Simulation summary

Compound & Space group & Theory & Result & experiment \\
\hline
rutile molybdenum dioxide & No. 136 & DFT (LDA) & mass density 6.669 g/cm^3; mean nearest-neighbor separation 1.944 angstrom; lattice parameter along the a axis 4.879 angstrom; lattice parameter c 2.676 angstrom; average nearest-neighbor distance at the 6-coordinate Mo site 1.991 angstrom & a = 4.847, c = 2.814 Å (diffraction); MoO2 (P21/c): density = 6470 kg/m³ (298 K) \\
antiperovskite AlTi$_3$N & - & DFT-PBEsol & mass density 4.496 g/cm^3; mean nearest-neighbor separation 2.212 angstrom; lattice parameter along the a axis 4.085 angstrom; average nearest-neighbor distance at the 12-coordinate Al site 2.889 angstrom & a = 4.11 Å (cubic antiperovskite) \\
AuNi2 & Immm & DFT-PBEsol & mass density 13.79 g/cm^3; mean nearest-neighbor separation 2.524 angstrom; lattice parameter along the a axis 2.709 angstrom; b 3.425 angstrom; lattice parameter c 8.162 angstrom; average nearest-neighbor distance at the 12-coordinate Au site 2.639 angstrom & - \\
GaBNP & No. 156 & rev-vdW-DF2 & mass density 3.914 g/cm^3; mean nearest-neighbor separation 2.045 angstrom; lattice parameter along the a axis 2.593 angstrom; lattice parameter c 9.141 angstrom; average nearest-neighbor distance at the 9-coordinate Ga site 2.651 angstrom & - \\